DFT results

According to PBEsol+D3, Cd2SSe (P4/mmm) has a frequency of the lowest Γ-point optical mode (negative values denote imaginary frequencies) of 39.94 cm-1.
At the PBEsol level, ScRh3C (Pm-3m) (on the lattice of ErRh3C) shows an average nearest-neighbor distance of 2.227 Å and an average Sc-site bond length (12 nearest neighbors) of 2.908 Å.
According to MACE-MPA-0 (machine-learned potential), ScPb<sub>2</sub>TaO<sub>6</sub> (Pmm2, no. 25) (-1% uniaxial strain along [001]) has a ΔE vs. the undeformed cell of 0.348 meV atom⁻¹ and a stress along the uniaxial loading direction (positive for tension) of -0.825 GPa.
According to PBE, OsPAs (Pmn21) (at 4 GPa) has a unit-cell parameter a of 2.969 Å, a lattice constant b of 5.283 Å, a c lattice constant of 6.058 Å, a mass per unit volume of 10.35 g/cm³, an average nearest-neighbor distance of 2.346 Å and a shortest Os–neighbor distance in the first coordination shell of 2.332 Å.
According to GFN1-xTB (tight binding), Sn<sub>2</sub>Ge<sub>5</sub>C (R3m, no. 160) has a bulk elastic modulus of 71 GPa.
At the PBE level, ordered Zr<sub>0.5</sub>Hf<sub>0.5</sub>N (P4/mmm, no. 123) shows a frequency of the lowest Γ-point optical mode (negative values denote imaginary frequencies) of 173.4 cm-1.
According to PBE+D3(BJ), Sb2Se3 (Pnma) (+2.25% biaxial strain in the (100) plane) has a volume of 27.0 Å3/atom. Experiment gives unstrained Sb2Se3 (Pnma) a volume of 27.09 Å³/atom (diffraction).
According to PBEsol, ordered BaAgP<sub>0.5</sub>Sb<sub>0.5</sub> (P-6m2, no. 187) (on the lattice of Ba2Ag2PAs) has an average nearest-neighbor distance of 2.844 Å and an average Sb-site bond length (3 nearest neighbors) of 2.598 Å.
According to SevenNet-l3i5 (machine-learned potential), HfNbTi2O8 (Cm) has a volume of 13.4 Å3/atom.
According to PET-OMat-S (machine-learned potential), ordered GaAs<sub>0.75</sub>Sb<sub>0.25</sub> (Amm2, no. 38) has an E<sub>form</sub> of -0.26 eV atom⁻¹.
According to MACE-MPA-0 (machine-learned potential), rhombohedral Ba<sub>2</sub>BiSbO<sub>6</sub> (-1.6% biaxial strain in the (10-10) plane) (remark: without LO-TO splitting) has a highest Γ-point phonon frequency of 679 cm-1.
At the r2SCAN level, ZrTi2N3 (Immm) (-1% biaxial strain in the (001) plane) shows a theoretical energy band gap of 0.00 eV.
According to HSE06@PBE, ordered Mg<sub>0.5</sub>Zn<sub>0.5</sub>WO<sub>4</sub> (P2, no. 3) (-2.4% uniaxial strain along [001]) has a theoretical energy band gap of 4.95 eV.
At the PBEsol level, Lu<sub>2</sub>IrNi (Fm-3m, no. 225) (on the lattice of Dy2IrNi) shows an average nearest-neighbor distance of 2.890 Å and an average Lu-site bond length (8 nearest neighbors) of 2.890 Å.
According to PBE, SrAl<sub>2</sub>ZrO<sub>6</sub> (R32, no. 155) has an E<sub>form</sub> of -2.97 eV atom⁻¹.
According to PBEsol, gray tin (Sn) has a bulk elastic modulus of 42 GPa. Experiment gives Sn (Fd-3m) a bulk modulus of 42.5 GPa (semiconducting form).